How well do first-principles methods describe K3BiTe3 (P213)?

### Volume
| source | value | notes |
|---|---|---|
| HSE06+D3 | 35.7 Å³/atom | calculated |
| r2SCAN+rVV10 | 38.73 Å³/atom | calculated |
| DFT (r2SCAN) | 40.59 Å³/atom | calculated |
| experiment | 39.82 Å³/atom | diffraction |